First-principles data

1. AgCuSn in I4mm: PBE volume 18.2 Å³/atom
2. CuAl2-type Ta2Ni in I4/mcm: PBE volume 15.7 Å³/atom; vs expt.: volume 15.55 Å³/atom (diffraction)
3. In2SeS in P-6m2: PET-OMat-S+D3(BJ) (machine-learned potential) lowest optical phonon at the zone centre (negative if imaginary) 15.82 cm⁻¹
4. Ca2SnTeO6 in C2/m: PBE lattice constant a 9.976 Å, lattice constant b 5.841 Å, lattice constant c 5.752 Å, density 5.087 g/cm³, mean distance to the nearest neighbour 2.156 Å, β of the conventional cell 124.6 °
5. RuO4 in C2/c, at 2 GPa: vdW-DF-C09 mean electron effective mass 2.89 m_e
6. Ag-Cu-Ga compound AgCu2Ga in P4/mmm, +2% biaxial strain in the (001) plane: PBEsol volume 13.6 Å³/atom
7. W3NbO8 in P2/m: r2SCAN volume 11.2 Å³/atom
8. MgO in Fm-3m: PBE+D3 bulk modulus 160 GPa; vs expt.: bulk modulus 160 GPa (NaCl-type cubic, powder, 300 K, synchrotron XRD in diamond-anvil cell)
9. InVAs2I2 in Cm: vdW-DF-cx volume 28.4 Å³/atom
10. Ta-Ir-Co compound TaIrCo2 in P4/mmm: PBEsol lowest optical phonon at the zone centre (negative if imaginary) 127.7 cm⁻¹
11. Ca2TiRuO6 in I4/m, on the lattice of Sr2TiRuO6: HSE06 largest spin moment on one atom 1.198 μB
12. Ti-Ta-Al compound TiTaAl2 in C2/m, +1.5% uniaxial strain along [010]: r2SCAN lattice constant a 11.80 Å, lattice constant b 4.055 Å, lattice constant c 9.072 Å, density 7.202 g/cm³, mean distance to the nearest neighbour 2.816 Å, shortest distance from Ta to its first shell of neighbours 2.815 Å
13. W2Se3Te in P3m1, +1% biaxial strain in the (0001) plane, other dimensions held: r2SCAN hole mass (harmonic mean over directions) 0.925 m_e
14. KAgAlF5 in Pmmm: PBEsol longest distance from K to its first shell of neighbours 2.982 Å
15. thiospinel ZnCo2S4, +3% uniaxial strain along [001]: PBE calculated band gap 0.56 eV
16. titanium tungsten oxide TiWO5 in Pmma: CHGNet 0.3.0 (machine-learned potential) (remark: without LO-TO splitting) highest zone-center phonon frequency 816 cm-1